Calculated properties

| Formula | Space group | Case | Functional | Remark | Result | observed |
|---|---|---|---|---|---|---|
| orthorhombic MgZnSn4O10 | #38 | - | PBEsol | - | electron effective mass m* 0.23 m0 | - |
| tetragonal TaVSe5 | #107 | at 4 GPa | PBEsol | - | average volume per atom 32.8 Å3/atom | - |
| orthorhombic TaMoO4 | #65 | - | revPBE | doubtful: the cell isn't fully relaxed | formation enthalpy -2.18 eV atom⁻¹ | - |
| Bi4Sb2S9 | - | atomically thin sheet | PBE | - | electron effective mass m* 0.16 m0 | - |
| CuBiO2 | R-3m | on the lattice of NaBiO2 | WC | doubtful | density of states within about 0.2 eV of the Fermi energy 0.159 states/eV per atom | - |
| orthorhombic MgAl3 | #65 | -1.5% biaxial strain in the (001) plane | r²SCAN | doubtful | strain energy 3.876 meV per atom | - |
| orthorhombic FeTaO2Se2 | #65 | - | LDA | not the ground state | theoretical band-gap energy 0.00 eV | - |
| HfZr2N3 | P-6m2 | - | PBEsol | - | density of states within about 0.4 eV of the Fermi energy 0.253 states/eV per atom | - |
| B31 NiSi | - | -1% biaxial strain in the (001) plane | GFN1-xTB (tight binding) | doubtful: it relaxed to a cell whose proportions differ from the given one's by over 8% | strain energy 1.236 meV per atom; avg. in-plane stress (+ = tension) -1.111 GPa | - |
| Pu2C3-type Y2C3 | - | -1% uniaxial strain along [111] | PET-OMat-S (machine-learned potential) | - | strain energy -0.633 meV per atom; uniaxial normal stress (compression negative) -1.016 GPa | - |
| rhombohedral Pb2SSe | #166 | - | PET-MAD-S 1.6 (machine-learned potential) | - | formation enthalpy -0.69 eV atom⁻¹ | - |
| rock-salt TiN | - | +1.5% biaxial strain in the (001) plane | PBEsol | without LO-TO splitting | ω_max(Γ) 550 cm^-1 | - |
| BaMg2P2 | P-3m1 | on the lattice of BaCd2P2 | PET-OMat-S (machine-learned potential) | without LO-TO splitting | ω_max(Γ) 294 cm^-1 | - |
| TiO2 | P3221 | -1.6% biaxial strain in the (0001) plane | PET-OMAD-S (machine-learned potential) | - | strain energy 1.973 meV per atom; avg. in-plane stress (+ = tension) -1.005 GPa | - |
| rhombohedral Ru4GeSi3 | #146 | -0.75% uniaxial strain along [0001] | MACE-MPA-0 (machine-learned potential) | - | strain energy 0.770 meV per atom; uniaxial normal stress (compression negative) -2.457 GPa | - |
| hexagonal Li2Fe3TeO8 | #186 | - | PBE | doubtful | density of states within about 0.4 eV of the Fermi energy 0.514 states/eV per atom | - |
| cubic IrNiSi | #216 | - | r²SCAN | - | total DOS at the Fermi energy 0.749 states/eV per atom; mean carrier speed at the Fermi energy 3.923 10⁵ m/s | - |
| cubic AlCNi3 | #221 | - | LDA | - | lowest ω_opt(Γ) (< 0 if imaginary) 105.2 cm^-1 | - |
| rhombohedral Sb2Se3 | #166 | - | optB88-vdW | - | average volume per atom 28.4 Å3/atom | Sb2Se3 (Pnma): volume = 26.92 Å³/atom (diffraction) |
| monoclinic InGa4Al3N8 | #8 | +3% uniaxial strain along [001] | PBE | - | strain energy 8.541 meV per atom; uniaxial normal stress (compression negative) 7.837 GPa | - |
| orthorhombic Sr2ZrO4 | #55 | -1% biaxial strain in the (010) plane | PBE | - | longest Sr–X distance (X = first-shell neighbor) 3.053 Å; relative change in the (010) interplanar spacing 1.086 % | - |
| cubic PtIn4 | #229 | - | PBEsol | - | volumetric mass density 8.778 g cm⁻³; mean nearest-neighbour (NN) spacing 2.719 Å; a 6.279 Å; mean distance between the indium site and the 2 closest atoms 2.719 Å | - |
| MgCdIn4Se8 | F-43m | - | PBEsol+D3(BJ) | - | electron effective mass m* 0.05 m0 | - |
| tetragonal KO4I | #88 | on the lattice of KO4Br | PBE | - | electron effective mass m* 0.72 m0 | - |
| orthorhombic RbV3TaO9 | #31 | - | r²SCAN | - | net magnetization 0.21 μB per atom | - |
| orthorhombic LiAlTaP3 | #40 | - | PBEsol | doubtful: the average over energy may be far from the value at the Fermi level itself, and can even change the other way | density of states within about 0.4 eV of the Fermi energy 0.294 states/eV per atom | - |
| orthorhombic PbCdSSe | #25 | - | LDA | without LO-TO splitting | ω_max(Γ) 244 cm^-1 | - |
| trigonal ScInCS | #156 | - | vdW-DF-cx | without LO-TO splitting | ω_max(Γ) 616 cm^-1 | - |
| Cs2Sn2Cl3Br3 | P-4m2 | +1.2% uniaxial strain along [100] | LDA | - | average volume per atom 34.9 Å3/atom | - |
| Hf3TaSe8 | - | atomically thin sheet | PW91 | - | density of states within about 0.2 eV of the Fermi energy 0.337 states/eV per atom | - |
| cubic Sr2HfZrO6 | #225 | - | r²SCAN | - | average volume per atom 14.1 Å3/atom | - |
| ZrTiSi2 | Cmmm | - | PBE | - | density of states within about 0.2 eV of the Fermi energy 0.562 states/eV per atom | - |